{"compound": "orthorhombic Au2La", "space_group": "No. 74", "system": "neutral H interstitial defect (H_{i}), 24 atoms per supercell", "method": "PBE+D3(BJ)", "density of states within about 0.4 eV of the Fermi energy [states/eV per atom]": 0.698}
{"compound": "monoclinic ZnMg3Cd2O6", "space_group": "No. 8", "method": "MACE-MPA-0 (machine-learned potential)", "formation energy [eV/atom]": -2.0}
{"compound": "tetragonal AlLiO2", "space_group": "No. 92", "system": "Zn substitutional on Li (ZnLi), 1 out of 8", "method": "DFT (PBEsol)", "substitution energy [eV]": 4.0}
{"compound": "TaMoSe3Te", "space_group": "P3m1", "system": "Sb substituting for Se (site 2 of 3), 3.7% Sb", "method": "rev-vdW-DF2", "remark": "doubtful: the cells may differ in a second way, such as a distortion that only some of them made, so their differences needn't come from the stated change", "unit-cell edge length a [Å]": 3.415, "lattice parameter c [Å]": 13.36, "doped-site bond distance d_avg, averaged over the 3 nearest neighbours [Å]": 2.816, "relative change in volume per atom [%]": 0.050}
{"compound": "Mg2VBr6", "space_group": "P-31m", "system": "Mn substituting for Mg, 1 in 6", "method": "DFT (r2SCAN)", "remark": "doubtful: it includes the strain energy of another functional's geometry", "substitution energy [eV]": 1.4}
{"compound": "L12 Pt3Zn", "space_group": "Pm-3m", "method": "DFT (PBE)", "density of states within about 0.2 eV of the Fermi energy [states/eV per atom]": 0.898, "Fermi-surface average of vF [10⁵ m/s]": 4.076}
{"compound": "orthorhombic Nb2CTe(100) surface", "space_group": "No. 44", "system": "t_film = 4.8 Å", "method": "DFT (PBE)", "average nearest-neighbor distance [Å]": 2.246, "film thickness (nucleus to nucleus) [Å]": 4.453, "shortest interatomic distance [Å]": 1.609}
{"compound": "monoclinic Al6WTi", "space_group": "No. 12", "system": "Sn substitutional on Al (SnAl) (next to 8 Al, 1 Ti and 3 W), 1 out of 18", "method": "DFT (PBE)", "substitution energy [eV]": 1.3}
{"compound": "Li4BaP2", "space_group": "I41/amd", "system": "(110) surface, 8.2 Å film", "method": "DFT (PBEsol)", "E_vac − E_CBM [eV]": 3.2}
{"compound": "GaAlAsSb", "space_group": "R3m", "method": "MACE-MPA-0 (machine-learned potential)", "remark": "without LO-TO splitting", "top zone-centre optical mode [cm⁻¹]": 305}
{"compound": "MoGeSi", "space_group": "I4mm", "system": "(100) surface, 8.2 Å film", "method": "PET-MAD-S 1.6 (machine-learned potential)", "γ_surf [J/m^2]": 2.4}
{"compound": "monoclinic Ti2WNbO8", "space_group": "No. 6", "system": "F substitutional on O (FO) (site 7 of 8), x_F = 6.25%", "method": "DFT (PBEsol)", "unit-cell edge length a [Å]": 4.755, "b-axis lattice constant [Å]": 2.906, "lattice parameter c [Å]": 9.536, "doped-site bond distance d_avg, averaged over the 3 nearest neighbours [Å]": 2.132, "relative change in volume per atom [%]": 0.828}
{"compound": "monoclinic ordered In0.25Ga0.75Se", "space_group": "No. 8", "system": "two-dimensional structure, layer count 2", "method": "PBE+D3(BJ)", "remark": "doubtful", "valence band maximum below the vacuum level [eV]": 5.6}
{"compound": "tetragonal Al4Ni3Co", "space_group": "No. 123", "system": "Rh substitutional on Co (RhCo), 1 out of 4", "method": "DFT (PBEsol)", "remark": "doubtful", "net spin magnetic moment per cell [Bohr magnetons]": 0.360}
{"compound": "half-Heusler FeNbSb", "method": "hybrid DFT (HSE06)", "theoretical VBM–CBM gap [eV]": 1.3, "experiment": "band gap 0.51 eV (at an unstated temperature, from high-temperature transport measurements)"}
{"compound": "rock-salt SnTe", "space_group": "Fm-3m", "system": "neutral Sn-on-Te antisite, 32-atom cell", "method": "PBE0", "remark": "doubtful", "net spin magnetic moment per cell [Bohr magnetons]": 2}
{"compound": "cubic CoFe7", "space_group": "No. 229", "method": "DFT (r2SCAN)", "density of states within about 0.4 eV of the Fermi energy [states/eV per atom]": 0.578, "spin polarisation of the electronic states near the Fermi level [%]": -51.37, "largest atomic spin magnetic moment [Bohr magnetons]": 2.800}
{"compound": "TaSe2", "space_group": "P63/mmc", "system": "sheet, 2 layers", "method": "DFT-LDA", "work function φ [eV]": 5.7, "experiment": "TaSe2 (P63/mmc): work function 5.5 eV (film, 4 layers, in-situ ultraviolet photoemission)"}
{"compound": "rhombohedral Li4NCl", "space_group": "No. 166", "method": "HSE06@PBE", "theoretical smallest direct gap [eV]": 3.105}
{"compound": "simple cubic Ge", "space_group": "Pm-3m", "system": "Bi substituting for Ge, 1 in 32", "method": "DFT (PBEsol)", "density of states within about 0.4 eV of the Fermi energy [states/eV per atom]": 0.472}
{"compound": "monoclinic CuP2(001) surface", "space_group": "No. 14", "system": "t_film = 7.0 Å", "method": "PBE+D3(BJ)", "E_vac − E_CBM [eV]": 5.3}
{"compound": "Ag2PdSn", "space_group": "Pmn21", "system": "(100) surface, 4.7 Å film", "method": "DFT (PBEsol)", "work function φ [eV]": 4.4}
{"compound": "tetragonal FeNaAs(100) surface", "space_group": "No. 129", "system": "t_film = 9.8 Å", "method": "DFT (PBE)", "remark": "doubtful", "work function φ [eV]": 3.4, "experiment": "FeNaAs (P4/nmm): work function 2.45 eV (on the (001) face, by laser photoemission, on a cleaved crystal)"}
{"compound": "orthorhombic ReMo3S8", "space_group": "No. 25", "system": "Cl substitutional on S (ClS) (site 4 of 4), x_Cl = 12.5%", "method": "PBE+D3(BJ)", "unit-cell edge length a [Å]": 3.133, "b-axis lattice constant [Å]": 12.20, "lattice parameter c [Å]": 5.423, "doped-site bond distance d_avg, averaged over the 3 nearest neighbours [Å]": 2.536, "relative change in volume per atom [%]": 0.716}
{"compound": "LuLaPt2Bi2", "space_group": "R3m", "method": "SevenNet-l3i5 (machine-learned potential)", "Voigt–Reuss–Hill shear modulus [GPa]": 25.50, "Hill-averaged Young's modulus [GPa]": 69.17, "elastic stiffness c11 [GPa]": 117.7, "elastic stiffness c12 [GPa]": 64.17, "elastic stiffness c13 [GPa]": 63.88, "elastic stiffness c33 [GPa]": 104.4}
{"compound": "NbN", "system": "(10-10)-oriented film, thickness of about 10 Å, with substitution of the outermost Nb by Zr", "method": "DFT (PBEsol)", "work function φ [eV]": 3.5}
{"compound": "body-centered cubic Nb(111) surface", "system": "t_film = 7.6 Å", "method": "rev-vdW-DF2", "work function φ [eV]": 4.0, "experiment": "work function 4.08 eV ((111) face)"}
{"compound": "MgZnO2", "space_group": "Pmn21", "system": "(100) surface, 9.9 Å film", "method": "DFT (PBE)", "theoretical VBM–CBM gap [eV]": 2.1, "experiment": "MgZnO2 (alloy, P63mc): band gap 4.5 eV (film)"}
{"compound": "θ-Al2O3(001) surface", "system": "t_film = 16.5 Å", "method": "MACE-MPA-0 (machine-learned potential)", "γ_surf [J/m^2]": 1.4, "experiment": "Al2O3 (phase not stated): mean surface energy 0.905 J/m² (polycrystal)"}
{"compound": "cubic PbGe", "space_group": "No. 216", "method": "DFT (PBE)", "average volume per atom [Å3/atom]": 33}
{"compound": "trigonal Cu3Ni2Co", "space_group": "No. 156", "method": "DFT-LDA", "density of states within about 0.4 eV of the Fermi energy [states/eV per atom]": 0.920, "spin polarisation of the electronic states near the Fermi level [%]": -37.11, "largest atomic spin magnetic moment [Bohr magnetons]": 1.538}
{"compound": "monoclinic NbTaO5", "space_group": "No. 6", "system": "neutral antisite Nb on the Ta sublattice (NbTa), 28 atoms per supercell", "method": "HSE06@PBE", "theoretical largest energy gap near the Fermi level [eV]": 3.629, "theoretical electronic gap between occupied and empty levels [eV]": 3.629}